First-principles data

Calculations on MnFe6 (C2/m) with MEAM (force field) (remark: not the ground state) yield a volume of 12 Å³/atom.
Calculations on TaRuCo2 (I4/mmm) (-0.8% biaxial strain in the (001) plane) with r²SCAN yield a volume of 13 Å³/atom.
With r2SCAN+D3(BJ), we obtain for GaBN2 (P-6m2) (at 4 GPa) a volume of 11 Å³/atom.
Experiment gives TaN (P-6m2) a volume of 10.78 Å³/atom (diffraction). With TPSS, we obtain for WC-type TaN a volume of 11 Å³/atom.
Calculations on tetragonal AgCoTi2 (I4/mmm) with PBEsol yield a volume of 15 Å³/atom.
Calculations on rhombohedral ZnPb3STe3 (R3m) with HSE06 yield a volume of 37 Å³/atom.
With HSE06, we obtain for orthorhombic AgNi3 (Pmm2) (remark: doubtful) a volume of 13 Å³/atom.
Calculations on tetragonal Pt6MnTa (P4/mmm) with PET-OMat-S (machine-learned potential) yield a volume of 16 Å³/atom.
Calculations on monoclinic In2CdCu2Se5 (Cm) (+1.6% biaxial strain in the (001) plane) with HSE06 yield a volume of 26 Å³/atom.
With PBEsol, we obtain for monoclinic Cu2Pd8Fe (C2/m) (+2% biaxial strain in the (001) plane) a volume of 14 Å³/atom.
With PBEsol, we obtain for tetragonal Pd2Co3Si5 (P4/mmm) a volume of 12 Å³/atom.
Calculations on tetragonal Ga2AuRuLa (P4/nmm) with HSE06 yield a volume of 20 Å³/atom.
With PBEsol, we obtain for La4GeSi3 (Pmm2) (-1.5% biaxial strain in the (001) plane) a volume of 25 Å³/atom.
Calculations on rhombohedral CaGeS2O8 (R-3m) with r²SCAN yield a volume of 12 Å³/atom.
With r²SCAN, we obtain for tetragonal CdZnK2As2 (P-4m2) a volume of 26 Å³/atom.
With PET-OMat-S (machine-learned potential), we obtain for LiNbO3-type ZnTiO3 (R3c) a volume of 11 Å³/atom.